DFT results

Formula, Space group, Case, Functional, Remark, Highest zone-center phonon frequency [cm⁻¹], lab value
SrHgSn, P6_3mc, "+2% uniaxial strain along [0001], other dimensions held", r²SCAN, without LO-TO splitting, 132, -
Pb2SiS4 (lead thiosilicate), Ama2, -, PET-OMAD-S (machine-learned potential), without LO-TO splitting, 501, -
CaCdZn2S4, Amm2, "+1.5% uniaxial strain along [100], other dimensions held", GGA-PBEsol, without LO-TO splitting, 314, -
ZrTaFe2, P4/mmm, on the lattice of ZrTaRu2, r²SCAN, without LO-TO splitting, 187, -
Cd5SSe3Te, R3m, "+2.4% uniaxial strain along [11-20], other dimensions held", GGA-PBEsol, without LO-TO splitting, 266, -
CuAg, Pmmn, -, AM05, without LO-TO splitting, 208, -
InGa3P3Sb, R3m, -0.5% biaxial strain in the (0001) plane, GFN1-xTB (tight binding), without LO-TO splitting, 357, -
Rb2HgF5, P4/mmm, -, PET-MAD-S 1.6 (machine-learned potential), without LO-TO splitting, 504, -
GaSb3Se4Te2, R3m, +0.8% biaxial strain in the (0001) plane, rVV10, without LO-TO splitting, 181, -
CdZnSeTe, P3m1, "-4.5% biaxial strain in the (0001) plane, other dimensions held", HSE, without LO-TO splitting, 245, -
AlB2-type scandium diboride, -, -, LDA, without LO-TO splitting, 782, -
AgInSnSe4, I-4, -, r²SCAN, without LO-TO splitting, 234, -
YInO3 (yttrium indium oxide), Pnma, "+3% biaxial strain in the (001) plane, other dimensions held", HSE, without LO-TO splitting, 593, "unstrained YInO3 (P63cm): highest zone-centre phonon = 611 cm⁻¹ (powder, 295 K, Raman)"
CsKSeS, P3m1, -, r²SCAN, without LO-TO splitting, 367, -
MgTi5, P-6m2, at 10 GPa, r²SCAN, without LO-TO splitting, 322, -
Cu2ZnY2Se5, Cm, on the lattice of Cu2ZnIn2Se5, r²SCAN, without LO-TO splitting, 261, -
MgZrIrIn, F-43m, -, LDA, without LO-TO splitting, 297, -
AlGaTe3, Cc, +2% biaxial strain in the (100) plane, PET-OMat-S (machine-learned potential), without LO-TO splitting, 320, -
CsKH2Br4, I422, on the lattice of CsKH2Cl4, HSE, doubtful: two programs disagree under PBEsol; without LO-TO splitting, 878, -
Cd4Hg2STe5, P3m1, -, PET-OMAD-S (machine-learned potential), without LO-TO splitting, 261, -
wurtzite magnesium selenide, -, +2% biaxial strain in the (0001) plane, r²SCAN, without LO-TO splitting, 283, -
Sc2TiN3, Immm, -, PET-OMAD-S (machine-learned potential), without LO-TO splitting, 605, -
Pt2Ge2TeS, P2_1, at 10 GPa, PET-OMAD-S (machine-learned potential), without LO-TO splitting, 322, -
Ru2Si, Fm-3m, at 4 GPa, CHGNet 0.3.0 (machine-learned potential), without LO-TO splitting, 290, -
MgHg3SeTe3, R3m, "+1.6% biaxial strain in the (0001) plane, other dimensions held", GGA-PBEsol, without LO-TO splitting, 244, -
RbLiCaTe2, I-4m2, -, PET-OMAD-S (machine-learned potential), without LO-TO splitting, 277, -
ScZrSnC, P-6m2, -, PET-OMAD-S (machine-learned potential), without LO-TO splitting, 504, -
GaAl4PAs4, Imm2, at 6 GPa, GFN1-xTB (tight binding), without LO-TO splitting, 467, -
Ba2LuAgO4, P4/mmm, -, GGA-PBEsol, without LO-TO splitting, 639, -
Sc2ZnPd, Fm-3m, -, PET-MAD-S 1.6 (machine-learned potential), without LO-TO splitting, 229, -
ScAgCuIn, F-43m, -1% biaxial strain in the (001) plane, r²SCAN, without LO-TO splitting, 217, -
SrRh2P2, I4/mmm, -, GGA-PBEsol, without LO-TO splitting, 380, -